Simulation summary

PBEsol run on Nb3Ir (Pm-3n) (remark: without LO-TO splitting) finished: highest phonon wavenumber at q = 0 (without LO–TO splitting) = 292 1/cm
PBEsol run on L12 Pt3Y, (001) plane strained biaxially by -1% (remark: without LO-TO splitting) finished: highest phonon wavenumber at q = 0 (without LO–TO splitting) = 209 1/cm
PBEsol run on tetragonal Co2RuTa (P4/mmm, No. 123) (remark: without LO-TO splitting) finished: highest phonon wavenumber at q = 0 (without LO–TO splitting) = 239 1/cm
PBEsol run on half-Heusler YNiBi (F-43m) (remark: without LO-TO splitting) finished: highest phonon wavenumber at q = 0 (without LO–TO splitting) = 185 1/cm
PBEsol run on tetragonal Al2GaN3 (I-4m2, No. 119) (remark: without LO-TO splitting) finished: highest phonon wavenumber at q = 0 (without LO–TO splitting) = 765 1/cm
PBEsol run on orthorhombic PbSr2 (Pnma, No. 62) (remark: without LO-TO splitting) finished: highest phonon wavenumber at q = 0 (without LO–TO splitting) = 132 1/cm
r2SCAN run on trigonal CuGaNi (P3m1, No. 156) (remark: without LO-TO splitting) finished: highest phonon wavenumber at q = 0 (without LO–TO splitting) = 258 1/cm
PBEsol run on smithsonite (CO3Zn) (remark: without LO-TO splitting) finished: highest phonon wavenumber at q = 0 (without LO–TO splitting) = 1405 1/cm; vs measured: highest zone-centre phonon 1408 cm⁻¹ (powder, Raman)